{"compound": "YMnTl intermetallic", "space_group": "No. 189", "method": "r²SCAN", "remark": "the magnetic order is undecided", "total magnetic moment per atom [μB/atom]": 0.53}
{"compound": "TmMg3Te4 (thulium magnesium telluride)", "space_group": "No. 194", "method": "a learned potential, which relaxed it where DFT didn't", "MLFF-relaxed volume [Å^3/atom]": 27.07, "MLIP formation energy of the MLIP-relaxed structure [eV per atom]": -1.122, "MLIP hull distance at the MLIP-optimized geometry [meV/atom]": 64}
{"compound": "K2Co3Se4 (potassium cobalt selenide)", "space_group": "No. 72", "method": "r²SCAN", "formation energy from the elements [eV per atom]": -0.72}
{"compound": "YCuCdTe3 (yttrium copper cadmium telluride)", "space_group": "No. 160", "method": "r²SCAN+rVV10", "total magnetic moment per atom [μB/atom]": 0.00}
{"compound": "Tl2CdTe4 (thallium cadmium telluride)", "space_group": "No. 82", "method": "r²SCAN+rVV10", "total magnetic moment per atom [μB/atom]": 0.00}
{"compound": "Cs4NiO5", "space_group": "P-1", "method": "r²SCAN+U", "energy above the convex hull of competing phases [meV/atom]": 16}
{"compound": "CrRuCl6 (chromium ruthenium chloride)", "space_group": "No. 13", "method": "r²SCAN+U", "formation energy from the elements [eV per atom]": -1.09}
{"compound": "Li3MnTaO5", "space_group": "P-1", "method": "r²SCAN+U", "formation energy from the elements [eV per atom]": -2.58}
{"compound": "Pt5Cu4As", "space_group": "P-1", "method": "r²SCAN", "formation energy from the elements [eV per atom]": -0.14}
{"compound": "CoPd2Te2 (cobalt palladium telluride)", "space_group": "No. 72", "method": "r²SCAN", "bulk elastic modulus [GPa]": 109}
{"compound": "KYCd2Te4 (potassium yttrium cadmium telluride)", "space_group": "No. 12", "method": "HSEsol", "V/N [Å^3/atom]": 35.3}
{"compound": "NaReO4 (sodium rhenium oxide)", "space_group": "No. 216", "experimental value": "NaReO4 (I41/a): formation enthalpy -1042 kJ/mol (298.15 K)", "method": "r²SCAN", "formation energy from the elements [eV per atom]": -1.92}
{"compound": "Na2PtAs (sodium platinum arsenide)", "space_group": "No. 63", "method": "r²SCAN", "formation energy from the elements [eV per atom]": -0.57}
{"compound": "double perovskite Ca2AlNbO6", "method": "HSE06", "calculated band gap [eV]": 5.18}
{"compound": "NaFe4Sb12", "space_group": "Im-3", "experimental value": "ordered moment 0.25 μB (for Fe)", "method": "r²SCAN", "max. atomic moment [Bohr magnetons]": 1.64, "μ_0M_s [T]": 0.00, "absolute spin polarisation at the Fermi level [%]": 0.0, "energy advantage of parallel spin alignment over the best alternative arrangement [meV per magnetic atom]": -48}
{"compound": "Au3In", "space_group": "Pmmn", "method": "r²SCAN", "rigidity modulus [GPa]": 13.7, "Young's modulus of elasticity [GPa]": 39.5}
{"compound": "CoMn3S4 (cobalt manganese sulfide)", "space_group": "No. 6", "method": "r²SCAN", "calculated E_g (direct) [eV]": 0.99}
{"compound": "LiTl2CoCl6 (lithium thallium cobalt chloride)", "space_group": "No. 225", "method": "r²SCAN+rVV10", "V/N [Å^3/atom]": 22.1}
{"compound": "TlYTe2", "space_group": "R-3m", "method": "HSE06", "calculated band gap [eV]": 1.01}
{"compound": "Na2BeB6 (sodium beryllium boride)", "space_group": "No. 123", "method": "PBE", "mass per unit volume [g/cm3]": 1.80, "energy above the convex hull of competing phases [meV/atom]": 122, "cohesive energy of the solid [eV per atom]": 4.75, "D(E_F) [per eV per atom]": 0.07}
{"compound": "Y4GaSb (yttrium gallium antimonide)", "space_group": "No. 107", "method": "r²SCAN", "mass per unit volume [g/cm3]": 5.47, "energy above the convex hull of competing phases [meV/atom]": 54, "cohesive energy of the solid [eV per atom]": 4.36, "D(E_F) [per eV per atom]": 0.69}
{"compound": "YPdGa2", "space_group": "Cmcm", "method": "PBE", "formation energy from the elements [eV per atom]": -0.81}
{"compound": "CsCr3Se3S2", "space_group": "No. 11", "method": "PBE", "formation energy from the elements [eV per atom]": -0.76}
{"compound": "RaSr2Cl6 (radium strontium chloride)", "space_group": "No. 71", "method": "r²SCAN0", "V/N [Å^3/atom]": 30.6}